DFT results

Calculations on silicon(IV) oxide (SiO2) (Pna21, #33) (+1.2% axial strain in the [001] direction) with hybrid DFT (HSE06) yield a theoretical bandgap of 7.46 eV. Measurements on unstrained SiO2 (phase not stated) find a band gap of 9.0 eV (300 K).

Calculations on monoclinic hafnium dioxide (P21/c, #14) with HSE06@PBE yield a theoretical bandgap of 5.86 eV. Measurements on it find a band gap of 5.8 eV (monoclinic).

Calculations on GaAl2InSc4N8 (P2/m, #10) (-1% axial strain in the [010] direction) with DFT (PBEsol) yield a theoretical bandgap of 0.74 eV.

With DFT (PBEsol), we obtain for Al2BiLaO6 (Fm-3m, #225) a theoretical bandgap of 2.16 eV.

With PW91, we obtain for WC-type chromium monocarbide (P-6m2, #187) (-2% isotropic strain within the (0001) plane) a theoretical bandgap of 0.00 eV.

With hybrid DFT (HSE06), we obtain for ZrPbY2O6 (R32, #155) a theoretical bandgap of 3.00 eV.

Calculations on Al3In2NAs4 (Cm, #8) with DFT (r2SCAN) yield a theoretical bandgap of 0.27 eV.

Calculations on ordered Hf0.25Zr0.75S2 (Amm2, #38) with DFT (r2SCAN) yield a theoretical bandgap of 1.18 eV.

With PBE+D3(BJ), we obtain for hexagonal lanthanum(III) oxide a theoretical bandgap of 3.84 eV. As measured, La2O3 (P-3m1) has a band gap of 6.0 eV (approximate).

Calculations on SnGeTi4O12 (C2, #5) with DFT-LDA yield a theoretical bandgap of 3.48 eV.

Calculations on In5GaN6 (P3m1, #156) with hybrid DFT (HSE06) yield a theoretical bandgap of 0.89 eV.

Calculations on P-copper tungsten sulfide (-3% isotropic strain within the (001) plane) with PBE0 yield a theoretical bandgap of 2.78 eV. In the lab, unstrained Cu2WS4 (I-42m) shows a band gap of 2.1 eV (powder, diffuse reflectance).

Calculations on B2 ruthenium monoaluminide (Pm-3m, #221) (+1.2% axial strain in the [001] direction) with LDA+SOC yield a theoretical bandgap of 0.00 eV. When unstrained RuAl (Pm-3m) is measured, the band gap is 0 eV (metallic, no gap).

Calculations on ordered Sc0.5In0.5N (Amm2, #38) with DFT (r2SCAN) yield a theoretical bandgap of 1.19 eV.

With mBJ, we obtain for wurtzite InP (P63mc) (+6.75% shear strain between [11-20] and [1-100]) a theoretical bandgap of 1.24 eV. Experiment gives InP (P63mc) a band gap of 1.42 eV (nanostructure, 300 K, photoluminescence).

With LAK, we obtain for GaInSe3 (P63/mmc, #194) (remark: doubtful: so small a gap may close between the k-points) a theoretical bandgap of 0.02 eV.

With HSE06@PBE, we obtain for ZrGe2SiO8 (P3, #143) a theoretical bandgap of 5.43 eV.

With DFT (PBE), we obtain for Ca2MgZn3O6 (R3) (-1% biaxial strain in the (0001) plane) a theoretical bandgap of 1.75 eV.

Calculations on ordered GaTe0.25Se0.75 (P-3m1, #164) (sheared by +4.5% between the [11-20] and [0001] axes) with DFT-LDA yield a theoretical bandgap of 0.45 eV.

Calculations on greenockite (cadmium(II) sulfide) with DFT (PBEsol) yield a theoretical bandgap of 1.08 eV. In the lab, it shows a band gap of 2.58 eV (at 1.3 K).

With PBE0, we obtain for indium sesquioxide (In2O3) (Pbca, #61) a theoretical bandgap of 3.35 eV. When In2O3 (cubic, Ia-3) is measured, the band gap is 2.8 eV.

With vdW-DF2, we obtain for GaInCu2Te4 (I-4, #82) (+3% axial strain in the [001] direction) (remark: doubtful: the gap is so narrow that the bands may be crossed or inverted) a theoretical bandgap of 0.13 eV. Measurements on GaInCu2Te4 (alloy, I-42d) find a band gap of 1.27 eV (film, optical absorption).

Calculations on Sn3Zr3N8 (Imm2, #44) with DFT (r2SCAN) yield a theoretical bandgap of 1.29 eV.

With PBE+SOC, we obtain for Mo2W2ZrHf (Imm2, #44) (+2.25% equibiaxial strain in (001), other strain components zero) a theoretical bandgap of 0.00 eV.